{"formula": "ordered IrGe0.25Si0.75", "sg": "R3, no. 146", "xc": "PET-OMat-S (machine-learned potential)", "bulk modulus [GPa]": 228}
{"formula": "ordered InP0.6As0.4", "sg": "R3m, no. 160", "xc": "PET-OMAD-S (machine-learned potential)", "bulk modulus [GPa]": 60}
{"formula": "cesium-I", "xc": "DFT-LDA", "bulk modulus [GPa]": 6, "expt.": "bulk modulus 2 GPa (300 K)"}
{"formula": "tantalum tungsten carbide (Ta2WC3)", "sg": "C2/m, no. 12", "xc": "DFT (PBEsol)", "bulk modulus [GPa]": 360}
{"formula": "ordered Hf0.5Zr0.5NbO4", "sg": "Cm, no. 8", "xc": "MACE-MPA-0 (machine-learned potential)", "bulk modulus [GPa]": 139}
{"formula": "cubic zirconium nitride", "xc": "MACE-MPA-0 (machine-learned potential)", "bulk modulus [GPa]": 250, "expt.": "bulk modulus 216 GPa (single crystal, from measured single-crystal elastic constants)"}
{"formula": "ordered ScIn0.5Al0.5O3", "sg": "R3, no. 146", "xc": "SevenNet-0 (machine-learned potential)", "bulk modulus [GPa]": 173}
{"formula": "MnCoPt3Ni3 intermetallic", "sg": "P-4m2, no. 115", "xc": "PET-OMat-S (machine-learned potential)", "bulk modulus [GPa]": 174}